Calculated properties

As$_4$Se$_4$ in P2$_1$/c, monoclinic
functional: HSE06+D3
volume: 24.4 A^3/atom
expt.: volume = 26.61 Å³/atom (diffraction)

SrTaRh$_2$ in P4/mmm, tetragonal
functional: r²SCAN
volume: 19.5 A^3/atom

Y$_4$RuIn in F$\bar{4}$3m, cubic
functional: r²SCAN
volume: 26.5 A^3/atom

Nb$_{36}$MnSi$_{23}$ in Pmm2, orthorhombic, spin-paired calculation
functional: r²SCAN
volume: 15.9 A^3/atom